PBE0 gives chalcopyrite silver selenogallate a calculated min. direct gap of 2.01 eV. In the lab, it shows a band gap of 1.83 eV.
rev-vdW-DF2 gives CdTmCsTe3 in #63 a formation energy of -1.07 eV/atom.
r2SCAN0 predicts that Bi12SiO20 in I23 has a polycrystalline shear modulus G of 29.6 GPa, an orientation-averaged Young's modulus of 77.4 GPa, an effective isotropic Poisson ratio of 0.306, an elastic stiffness constant C11 of 137 GPa, an elastic stiffness constant C12 of 31.1 GPa and an elastic stiffness constant C13 of 31.1 GPa. Experiment gives it a shear modulus of 33 GPa, a Young's modulus of 84 GPa, a Poisson's ratio of 0.28, a C11 of 129.8 GPa and a C12 of 29.4 GPa (sillenite).
GGA-PBE gives Nb2Mn4O9 in #165 a unit cell dimension a of 5.294 angstrom and a lattice parameter c of 14.450 angstrom. Experiment gives Nb2Mn4O9 (P-3c1) a = 5.324, c = 14.322 Å (powder, 295 K, X-ray diffraction).